Simulation summary

| Compound | Symmetry | Case | Method | Result | lab value |
|---|---|---|---|---|---|
| Li-Ca-Cu compound Li2Ca2Cu15 | No. 166 | (11-20) slab | r²SCAN | surface energy σ 1.33 J/m² | - |
| ordered Sc0.5Al0.5N | No. 26 | - | HSE | aa component of the lattice thermal conductivity tensor at 300 K (phonon Boltzmann equation, DFT-HSE06) 61.41 W m⁻¹ K⁻¹; lattice contribution to the thermal conductivity along b at 300 K (Boltzmann transport, HSE06 hybrid functional) 40.23 W m⁻¹ K⁻¹; HSE06 κph(300 K) along the crystallographic c axis from the Peierls–Boltzmann equation 58.83 W m⁻¹ K⁻¹; phonon mean free path at 50% cumulative lattice thermal conductivity at 300 K (BTE, HSE06) 79.5 nm; mean phonon thermal conductivity κph at 300 K for isotopically pure material (Boltzmann transport, HSE06) 53.53 W m⁻¹ K⁻¹; relative contribution of four-phonon processes to the scattering of heat-carrying modes at 300 K, from the Boltzmann transport equation with HSE06 3.0 % | - |
| inverse perovskite Yb3SnO | - | - | r²SCAN | average volume per atom 21.6 Å³/atom | volume 22.63 Å³/atom (diffraction) |
| Zn2GeSiP4 | No. 82 | - | G0W0 with spin-orbit coupling | theoretical bandgap 2.05 eV | - |
| ordered ScSe0.8S0.2(310) surface | No. 87 | - | GGA-PBEsol | workfunction 3.21 eV | - |
| Cu2ZnSiSe2S2 | Pc | temperature: 300 | Boltzmann equation in r2SCAN | orientation-averaged phonon thermal conductivity at 300 K from r²SCAN Boltzmann transport calculations 4.63 W m⁻¹ K⁻¹; worst-direction phonon thermal conductivity kph at 300 K (Boltzmann transport, r2SCAN) 4.49 W m⁻¹ K⁻¹; ratio of largest to smallest principal lattice thermal conductivity at 300 K from the phonon Boltzmann equation at the r²SCAN level 1.08; average phonon linewidth-to-frequency ratio at 300 K from the Boltzmann transport equation with r2SCAN 2.79 %; wave-like tunneling fraction of the lattice thermal conductivity at 300 K from the Boltzmann transport equation with r2SCAN 2.87 % | - |
| CrB-type PrNi | - | - | r2SCAN, quasi-harmonic to first order | mean linear thermal expansion coefficient at 300 K from r2SCAN 13.97 ×10⁻⁶ K⁻¹; r2SCAN average linear TEC in the range 300–1000 K 14.5 ×10⁻⁶ K⁻¹; r2SCAN-calculated mean Grüneisen constant at 300 K 1.29; isochoric temperature derivative of pressure at 300 K from r2SCAN 2.40 MPa/K | - |
| BaPbHf2O6 | R3 | temperature: 300 | Boltzmann equation in r2SCAN | average phonon linewidth-to-frequency ratio at 300 K from the Boltzmann transport equation with r2SCAN 9.29 % | - |